DFT (PBEsol) gives Ag1 F6 K2 Rh1 (space group Fm-3m, no. 225) a mean high-frequency relative permittivity of 3.626, a polarization-averaged long-wavelength refractive index of 1.904 and a birefringence (n<sub>e</sub> − n<sub>o</sub>) of 0.000.
PET-OMAD-S+D3(BJ) (machine-learned potential) gives Ag2 Ga2 S3 Te1 (space group C2, no. 5) a largest normal-mode wavenumber at the simulation cell's Brillouin-zone center of 351.8 cm-1 and an energy of mixing ΔE<sub>mix</sub> (reference states: AgGaS<sub>2</sub> and AgGaTe<sub>2</sub>, both in space group I-42d) of 19.65 meV per atom.
DFT-LDA gives AuGaO2 (space group R-3m) (at 10 GPa) a density of states within about 0.2 eV of the Fermi energy of 0.043 states/eV per atom.
DFT (PBEsol) gives In1 Mo1 Ti2 (space group P4/mmm, no. 123) a Debye temperature derived from elastic moduli of 364.5 K.
r2SCAN+rVV10 predicts that As1 Sb3 Se4 Te2 (space group R3m, no. 160) has an E<sub>f</sub> of -0.1 eV/atom.
PET-OMAD-S (machine-learned potential) predicts that Al1 K3 P2 (space group Ibam, no. 72) has a bulk modulus K of 21 GPa.
HSE06 hybrid DFT predicts that Zn3WN4 (space group I-42m) has a theoretical band gap of 3.3 eV. In the lab, Zn3WN4 (Pmn21) shows a band gap of 4.0 eV (powder, diffuse reflectance).
HSE06 hybrid DFT predicts that Ba1 Cu2 Mg2 (space group I4/mmm, no. 139) (+0.75% uniaxial strain parallel to [001]) has a cell volume per atom of 25 Å3/atom.